crystal  space group  system  measured  theory  remark  result
cubic quadruple perovskite SrMn7O12  -  -1% (001) biaxial strain  -  DFT (PBEsol)  -  computed bandgap 0.0 eV
Ce2IrRh5B2  I4/mmm  -  -  DFT (r2SCAN)  -  net spin moment 0.0 Bohr magnetons per atom
ordered Sn0.5Si3.5Ge3C  R3m  -  -  DFT (r2SCAN)  -  formation energy from the elements 0.2 eV atom⁻¹
bismuth monotelluride  P63/mmc  -  BiTe (P-3m1): formation enthalpy -34 kJ/mol (298 K, EMF of concentration cells)  hybrid DFT (HSE06)  doubtful: it includes the strain energy of another functional's geometry  formation energy from the elements 0.0 eV atom⁻¹
magnesium nitride  R-3c  -  Mg3N2 (Ia-3): formation enthalpy -110.7 kcal/mol (from heat of explosion of lead azide-metal powder mixtures, explosion calorimetry)  PET-OMat-S (machine-learned potential)  -  formation energy from the elements -0.7 eV atom⁻¹
Ni3Co4Al  P4/mmm  -  -  DFT (LDA)  -  N(E) within ~0.2 eV of E_F 1.222 states/eV per atom; spin polarization ratio near the Fermi energy -63.84 %; maximum local spin moment 1.513 Bohr magnetons
C4H6O2S2  P-1  at 4.5 GPa  C4H6O2S2 (P-1) at ambient pressure: volume 10.92 Å³/atom (153 K, diffraction)  r²SCAN+D3(BJ)  -  V/N 9 A^3/atom
rhombohedral samarium oxyfluoride  -  -  -  DFT (PBEsol)  -  V/N 14 A^3/atom
SrAuSe2  C2/m  -  -  SCAN  doubtful: it includes the strain energy of another functional's geometry  formation energy from the elements -1.2 eV atom⁻¹
HfSiSe  P4/nmm  -  volume 18.27 Å³/atom (diffraction)  DFT (PBEsol)  -  V/N 18 A^3/atom
MnPtZn2  P4/mmm  at 2.5 GPa  -  DFT (r2SCAN)  -  net spin moment 1.0 Bohr magnetons per atom
Al2PAs  Pmn21  -  -  DFT (PBEsol)  -  unit-cell parameter a 3.936 Å; lattice parameter b 13.62 Å; unit cell dimension c 6.459 Å; mass density 3.066 g/cm3; average nearest-neighbor distance ⟨d_NN⟩ 2.390 Å; shortest As–neighbor distance in the first coordination shell 2.437 Å
potassium uranate  I4/mmm  +2% (100) biaxial strain  unstrained K2UO4 (I4/mmm): volume 17.62 Å³/atom (diffraction)  MACE-MPA-0 (machine-learned potential)  -  V/N 19 A^3/atom
CrCuNi2  F222  -  -  DFT (PBEsol)  -  net spin moment 0.0 Bohr magnetons per atom
In2CO  R-3m  +1.6% equibiaxial strain in (0001), other strain components zero  -  PET-MAD-S 1.6 (machine-learned potential)  -  E_strain 6.815 meV per atom; average in-plane stress (σ_xx + σ_yy)/2 (tensile > 0) 4.503 GPa
Al6AsP5  Cm  under uniaxial strain of +2% in the [001] direction, other dimensions fixed  -  DFT (r2SCAN)  -  computed direct gap E_g,dir 2.129 eV